formula	symmetry	system	method	result	measured
C5HfNb2Ta2	P1	atomic ordering with P1 symmetry	AM05	density of states within about 0.4 eV of the Fermi level 0.307 states/eV per atom	-
C6MoSi2Ti3	C2	(001) biaxial strain, ε = -1%	r2SCAN	density of states within about 0.4 eV of the Fermi level 0.423 states/eV per atom; energy relative to the unstrained cell 1.637 meV/atom; mean in-plane stress, positive in tension -2.215 GPa	-
L10 iron palladium	-	FM ordering	LDA	density of states within about 0.4 eV of the Fermi level 0.775 states/eV per atom; spin polarisation near the Fermi level -48.00 %; largest spin moment on one atom 2.790 μB	FePd (P4/mmm): ordered moment 3.01 μB (for Fe, extrapolated from room temperature to 0 K, by neutron diffraction)
AuO2V	R-3m	AFM, alternating (0001) planes	PBE+D3(BJ)	density of states within about 0.4 eV of the Fermi level 0.489 states/eV per atom; largest spin moment on one atom 0.770 μB; energy relative to the ferromagnetic start 0.97 meV per V atom	-
Co3Pd2	I4/mmm	AFM, alternating (100) planes	PBEsol	density of states within about 0.4 eV of the Fermi level 1.662 states/eV per atom; largest spin moment on one atom 1.855 μB; energy relative to the ferromagnetic start 167.9 meV per Co atom	-
AsBGaN	P3m1	-	LAK	density of states within about 0.4 eV of the Fermi level 0.244 states/eV per atom	-
Si8Ta7Zr	Amm2	-	AM05	density of states within about 0.4 eV of the Fermi level 0.392 states/eV per atom	-
ordered Ta0.5Nb0.5N	Amm2	Amm2-ordered, unlike-pair fraction 42%	PBEsol	density of states within about 0.4 eV of the Fermi level 0.094 states/eV per atom; energy relative to the Amm2 order with 58% unlike pairs 0.157 meV/atom	-
potassium cobalt fluoride	P4/mmm	uniaxially strained by -2% along [100]	PBEsol	density of states within about 0.4 eV of the Fermi level 0.680 states/eV per atom; largest spin moment on one atom 2.631 μB; energy relative to the unstrained cell 1.622 meV/atom; uniaxial stress, positive in tension -1.993 GPa	unstrained KCoF3 (P4/mmm): ordered moment 3.33 μB (powder, for Co, neutron diffraction)
V5B2Si	I4/mcm	-1% uniaxial strain along [001]	PBEsol	density of states within about 0.4 eV of the Fermi level 0.475 states/eV per atom; energy relative to the unstrained cell 1.395 meV/atom; uniaxial stress, positive in tension -3.943 GPa	-
S5Ta2	Pmm2	-	RPBE	density of states within about 0.4 eV of the Fermi level 0.302 states/eV per atom	-
Al2Co2TiW	P-4m2	-	AM05	density of states within about 0.4 eV of the Fermi level 0.981 states/eV per atom; largest spin moment on one atom 0.001 μB	-
B8Fe3Os	Amm2	-	PBE	density of states within about 0.4 eV of the Fermi level 0.338 states/eV per atom	-
Co6Fe7Ni	P2/m	(001) biaxial strain, ε = +0.5%	r2SCAN	density of states within about 0.4 eV of the Fermi level 0.522 states/eV per atom; spin polarisation near the Fermi level -49.13 %; largest spin moment on one atom 3.110 μB	-
CuO8Rh4Zn	F-43m	(111) biaxial strain, ε = -2.4%	PBE+U	density of states within about 0.4 eV of the Fermi level 0.384 states/eV per atom; energy relative to the unstrained cell 9.915 meV/atom; mean in-plane stress, positive in tension -5.553 GPa	-
MoNbReS8W	Pmm2	+2% biaxial strain in (010), no Poisson relaxation	r²SCAN+D3(BJ)	density of states within about 0.4 eV of the Fermi level 0.305 states/eV per atom; energy relative to the unstrained cell 10.88 meV/atom; mean in-plane stress, positive in tension 4.957 GPa	-